Computed values

## orthorhombic titanium cobalt nickel silicide (Ti3Co2NiSi3) (Amm2, no. 38)
PBEsol results
average volume per atom: 12.6 Å³ per atom

## monoclinic ordered NbReS3.5Te0.5 (Pm, no. 6)
HSE06+D3(BJ) results
average volume per atom: 17.8 Å³ per atom

## monoclinic Ag2 Mn1 Sb2 Se6 (C2/m, no. 12)
MACE-MPA-0 (machine-learned potential) results
B_0: 40 GPa

## rhombohedral Sr-Ir-Co-Pt compound Sr8Ir4CoPt3 (R3m, no. 160)
rVV10 results
D(E) averaged from about 0.4 eV below to about 0.4 eV above E_F: 0.761 states/eV per atom
near-E_F spin polarization: -13.67 %
largest atomic spin magnetic moment: 1.361 μ_B

## TaRu3 (I4/mmm)
WC results
average volume per atom: 14.5 Å³ per atom

## A15 V3Sn (Pm-3n, no. 223)
r2SCAN+SOC results
average volume per atom: 15.0 Å³ per atom
measured: volume = 15.35 Å³/atom (diffraction)

## ZrMoSe2Te2 (P2/m)
rVV10 results
remark: without LO-TO splitting
highest optical phonon frequency at Γ: 247 cm^-1

## Sr2CdO3 (I4/mmm)
SevenNet-l3i5 (machine-learned potential) results
ΔH_f: -2.16 eV atom⁻¹